B3LYP predicts that La2CN2O2 (P-3m1) has a calculated bandgap energy of 5.37 eV.
PBEsol+SOC gives Y3Co2Ga (P4/mmm) (on the lattice of Sc3Co2Ga) a calculated bandgap energy of 0.00 eV.
DFT-r2SCAN gives Nb8Ag (I4/mmm, no. 139) a calculated bandgap energy of 0.00 eV.
SOGGA11 gives SnSi3Ge4 (P-43m, no. 215) a calculated bandgap energy of 0.00 eV.
DFT-r2SCAN gives TeO2 (Fdd2) (+3% biaxial strain in the (001) plane) a calculated bandgap energy of 3.26 eV. As measured, unstrained TeO2 (P41212) has a band gap of 3.58 eV (powder, 295 K, diffuse reflectance).
HSEsol gives CaZrCu2 (P4/mmm, no. 123) a calculated bandgap energy of 0.00 eV.
BEEF-vdW gives RbLiZnF6 (P312) (+1.5% uniaxial strain along [0001], other dimensions held) a calculated bandgap energy of 0.00 eV.
r2SCAN-L predicts that SrCaSi4 (P-3m1, no. 164) has a calculated bandgap energy of 0.00 eV.
PBEsol0 predicts that GaAl3AsSb3 (R3m) (-3% uniaxial strain along [1-100]) has a calculated bandgap energy of 1.38 eV.
DFT-HSE06 predicts that Rb4Ta3NbO12 (Im-3m, no. 229) has a calculated bandgap energy of 3.22 eV.
DFT (LDA) predicts that CsRbLi4Bi2 (Pmm2) has a calculated bandgap energy of 0.34 eV.
DFT-PBEsol predicts that Pb3Ge5 (R3m, no. 160) (using the Sn3Ge5 cell parameters) has a calculated bandgap energy of 0.00 eV.